Benchmark for Ba2Zn3As2O2 (I4/mmm)

### Lattice constant c
| source | value | notes |
|---|---|---|
| PBEsol | 19.46 Å | calculated |
| expt. | 19.713 Å | - |

### Lattice constant a
| source | value | notes |
|---|---|---|
| PBEsol | 4.143 Å | calculated |
| expt. | 4.22 Å | - |